crystal & symmetry & system & method & remark & result & experiment \\
\hline
Ga$_2$Te$_5$ & No. 87 & +1.5% strain applied along the [100] axis & hybrid DFT (HSE06) & - & calculated E$_g$ (direct) 1.739 eV; strain-induced change in total energy 0.768 meV per atom; uniaxial stress (tension positive) 0.492 GPa & Ga2Te5 (I4/m): smallest direct gap = 1.36 eV (film, optical absorption corrected for scattering) \\
Cs$_2$TiF$_4$Cl$_2$ & No. 12 & pressure: 3 GPa & DFT (PBEsol) & without LO-TO splitting & maximum zone-center phonon frequency (no LO-TO splitting) 581 cm^-1 & - \\
CaZnSi$_2$N$_4$ & No. 82 & - & DFT (PBEsol) & - & softest optical mode frequency at q = 0 (negative if unstable) 171.7 cm^-1; orientationally averaged electronic relative permittivity ε$_r$,∞ 5.385; mean κ$_{lat}$ (T = 300 K) 8.478 W/(m·K); lattice thermal conductivity perpendicular to the c axis at 300 K 8.880 W/(m·K); κ$_L$,c(300 K) 7.674 W/(m·K); mean κ$_{lat}$ of the monoisotopic crystal at T = 300 K 8.597 W/(m·K) & - \\
SnGe3SeTe3 & Pm & -1.5% biaxial strain in the (001) plane, other dimensions held & r²SCAN+rVV10 & - & strain-induced change in total energy 3.346 meV per atom; direction-averaged in-plane stress σ$_{ip}$ (positive for tension) -1.296 GPa & - \\
NaAuBaTeSe & No. 3 & ε = -2.4% along [010], all other strain components zero & DFT (r2SCAN) & - & softest optical mode frequency at q = 0 (negative if unstable) 37.42 cm^-1; orientationally averaged electronic relative permittivity ε$_r$,∞ 5.492; direction-averaged n(0) 2.344 & - \\
NbNi$_2$Zn$_3$ & No. 123 & - & r²SCAN+rVV10 & - & volume 12.8 Å3/atom & - \\
InTaO$_4$ & No. 30 & - & DFT (LDA) & - & calculated E$_g$ (direct) 3.407 eV & - \\
Fr$_5$CuO$_2$Te & No. 123 & -3% equibiaxial strain in (110) & r²SCAN+D3(BJ)-ATM & - & strain-induced change in total energy 7.669 meV per atom; direction-averaged in-plane stress σ$_{ip}$ (positive for tension) -1.085 GPa & - \\
RuRh2Ag & P3m1 & on the lattice of RuCo2Ag & MS2 & - & calculated band gap 0.00 eV & - \\
AuCuZnAl & No. 99 & - & PET-OMat-S (machine-learned potential) & - & ΔH$_f$ -0.21 eV atom⁻¹ & - \\
GaAl3As4 & P3m1 & - & rev-vdW-DF2 & without LO-TO splitting & maximum zone-center phonon frequency (no LO-TO splitting) 370 cm^-1 & - \\
InAl$_4$P$_4$N & No. 160 & - & HISS & - & calculated E$_g$ (direct) 0.871 eV & - \\
Mg4SeO3 & Pm-3m & - & DFT (LDA) & - & volume 12.1 Å3/atom & - \\
SrPdGa$_3$ & No. 107 & - & hybrid DFT (HSE06) & - & calculated band gap 0.00 eV & - \\
chalcopyrite CdSnAs2 & I-42d & -1% biaxial strain in the (100) plane & DFT (r2SCAN) & - & strain-induced change in total energy 1.288 meV per atom; direction-averaged in-plane stress σ$_{ip}$ (positive for tension) -0.733 GPa & - \\
CdBr$_3$ & No. 5 & - & hybrid DFT (HSE06) & - & calculated band gap 3.46 eV & - \\
LaTi$_3$ & No. 65 & cell parameters taken from LaSc$_3$ & DFT (LDA) & - & total magnetic moment per atom 0.00 μB per atom & - \\
Y$_3$GaSe$_2$ & No. 71 & +1% equibiaxial strain in (001) & revTPSS & - & DOS near E$_F$ (about ±0.2 eV) 0.238 states/eV per atom & - \\
A15 V$_3$Rh & - & - & DFT (PBEsol) & - & electron-phonon mass enhancement parameter λ 0.323; electron MFP at 300 K 5.033 nm & - \\
MgZnSn$_2$O$_6$ & No. 44 & - & B3LYP & - & volume 17.1 Å3/atom & - \\
ScAlTa$_2$O$_8$ & No. 65 & - & DFT (PBEsol) & - & softest optical mode frequency at q = 0 (negative if unstable) 23.82 cm^-1; orientationally averaged electronic relative permittivity ε$_r$,∞ 5.009; mean κ$_{lat}$ (T = 300 K) 8.783 W/(m·K); mean κ$_{lat}$ of the monoisotopic crystal at T = 300 K 8.785 W/(m·K); direction-averaged n(0) 2.238 & - \\
GeSbF$_5$ & No. 15 & - & r²SCAN+D3(BJ) & - & calculated band gap 2.96 eV & - \\
Y4TeSe3F4 & Cm & - & DFT (PBEsol) & - & volume 21.4 Å3/atom & - \\
Ge$_3$Si$_2$C & No. 119 & - & PET-MAD-S 1.6 (machine-learned potential) & - & arithmetic mean of the Voigt and Reuss shear moduli 61.42 GPa; VRH Young's modulus 153.0 GPa; c$_{11}$ 182.3 GPa; c$_{12}$ 42.91 GPa; c$_{13}$ 69.67 GPa; c$_{33}$ 172.9 GPa & - \\
YPdAs & P-6m2 & - & DFT (r2SCAN) & - & phonon-limited in-plane resistivity ρ$_{ab}$ at 300 K 45.02 μΩ-cm; phonon-induced electrical resistivity in the c direction at 300 K 32.14 μΩ-cm; electron-phonon mass enhancement parameter λ 0.396; electron MFP at 300 K 6.216 nm & - \\
Y$_3$Sc$_2$Ga$_2$N$_7$ & No. 139 & - & hybrid DFT (HSE06) & - & ΔH$_f$ -1.26 eV atom⁻¹ & - \\
In$_3$Ga$_2$AsSb$_4$ & No. 160 & - & DFT (r2SCAN) & - & a-axis lattice constant 4.456 Å; length of lattice vector c 54.63 Å; ρ$_{calc}$ 5.546 g cm⁻³; mean nearest-neighbour (NN) spacing 2.668 Å; minimum first-shell distance around In 2.701 Å; distance from In to its farthest first-shell neighbor 2.846 Å & - \\
Pb$_2$CdSnSe$_4$ & No. 166 & - & AM05 & - & hole conductivity effective mass (directional harmonic mean) 0.208 m₀ & - \\
Al$_3$PAsSb & No. 156 & - & DFT (PBEsol) & - & bulk modulus 68 GPa & - \\
Heusler MnCo$_2$Si & No. 225 & - & PET-OMat-S (machine-learned potential) & without LO-TO splitting & maximum zone-center phonon frequency (no LO-TO splitting) 305 cm^-1 & - \\
VMnFeSn & No. 216 & cell parameters taken from TaMnFeSn & SCAN & doubtful & total magnetic moment per atom 0.99 μB per atom & - \\
Cs$_3$RbCu$_2$AsP & No. 6 & - & r²SCAN+D3(BJ) & doubtful & orientationally averaged electronic relative permittivity ε$_r$,∞ 6.109; direction-averaged n(0) 2.472 & - \\